First-principles data

Compound, Space group, System, lab value, Theory, Calculated VBM–CBM gap [eV]
beta-gallium(II) selenide, P6_3/mmc, "[0001] axis strained by +1%, remaining dimensions unchanged", unstrained GaSe (P63/mmc): band gap = 2.0 eV, HSE06+D3, 2.01